Calculated properties

## ZrNBr [Pmmn]
r2SCAN+D4 results
hole effective mass in the lightest direction: 0.41 m₀
hole effective mass in the heaviest direction: 14.75 m₀
separation ΔE between the top valence band and the next lower band at the hole band edge: 0.50 eV
mean valence-band hole mass parallel to the layers: 0.57 m₀

## Ag2TeO3 [Cm]
r2SCAN results
formation energy: -0.6 eV/atom

## ordered MnSe0.75S0.25 [P-43m]
r2SCAN+rVV10 results
largest local moment: 4.14 μ_B
μ_0M_s: 0.00 T
min(E_non-FM) − E_FM: -165 meV per magnetic atom

## LuCrB4 [Pbam]
r2SCAN, Reuss's bound at 300 K results
r2SCAN Reuss-averaged bulk modulus at 300 K: 201.3 GPa

## LiMgAs [Pnma]
HSE06+D3 results
mean atomic volume: 16 Å³/atom

## trigonal barium silicide
PBEsol, Reuss's bound at 300 K results
PBEsol Reuss bulk modulus K_R at 300 K: 53.4 GPa
experiment: BaSi2 (Pnma): bulk modulus 27.9 GPa

## rock-salt lanthanum monophosphide
r2SCAN+rVV10 results
formation energy: -1.8 eV/atom
experiment: formation enthalpy -72.2 kcal/mol (NaCl type)

## Sc2Ir6C [Fm-3m]
r2SCAN results
spectral bandwidth of optical hyperbolicity: 0.00 eV
chroma C*: 4
CIE 1976 lightness (L*): 78
CIELAB a*: -1
b* color value (+ yellow, − blue): -4
minimum plasma frequency over polarization directions: 4.92 eV

## Ac2RuZn [Fm-3m]
r2SCAN results
calculated density: 9.58 g/cc
energy above the convex hull of competing phases: 150 meV/atom
cohesive energy E_c: 3.79 eV/atom
total DOS at the Fermi energy: 0.68 per eV per atom

## Ti4CCl4 [P-3m1]
r2SCAN, from the optical spectrum results
ω_p,intra: 1.92 eV

## K3CuMo2O8 [C2/c]
r2SCAN results
magnetic moment: 0.0 μB/atom

## 6H-plumbous iodide [P3m1]
PBEsol, with the gap widened to HSE06's results
ε_∞ (scissor-corrected to the HSE06 gap): 5.7
total (electronic + ionic) dielectric constant with the gap shifted to that of HSE06: 17.6

## SiNBr [Pca21]
r2SCAN+rVV10 results
magnetic moment: 0.0 μB/atom

## SrPd2Cu3 [P6/mmm]
PBEsol results
mean atomic volume: 16 Å³/atom

## Pt2CdGa [P4/mmm]
r2SCAN results
mean atomic volume: 16 Å³/atom

## Ti2Ga3 [P4/m]
r2SCAN results
calculated density: 6.54 g/cc
energy above the convex hull of competing phases: -6 meV/atom
cohesive energy E_c: 4.08 eV/atom
total DOS at the Fermi energy: 0.52 per eV per atom

## monoclinic gallium monotelluride [C2/m], gap: HSE06, wavelength: 589, thickness: 500
r2SCAN+rVV10 results
calculated E_P at the smallest direct gap: 0.44 eV

## GaTaF6 [Fm-3m]
r2SCAN results
magnetic moment: 0.0 μB/atom

## YAsBr6 [R3]
HSE06+D3 results
calculated direct gap E_g^dir: 4.09 eV
calculated density: 4.34 g/cc
energy above the convex hull of competing phases: 35 meV/atom

## K2NaInAs2 [Ibam]
r2SCAN results
r2SCAN high-frequency relative permittivity: 6.56

## KSr2IO6 [R-3]
r2SCAN+rVV10 results
mean atomic volume: 15 Å³/atom

## NaPt3O4 [Pm-3n]
linear response in r2SCAN results
electron-phonon coupling constant λ: 0.08

## Na12Ti2SiS12 [P-421c], gap: HSE06, wavelength: 589, thickness: 500
r2SCAN with independent particles and HSE06's gap, where absorption reaches 1 per μm results
photon energy at α = 1 × 10⁴ cm⁻¹: 3.46 eV

## Tl2TaMoS4 [P-6m2]
r2SCAN, from the optical spectrum results
ω_p,intra: 4.13 eV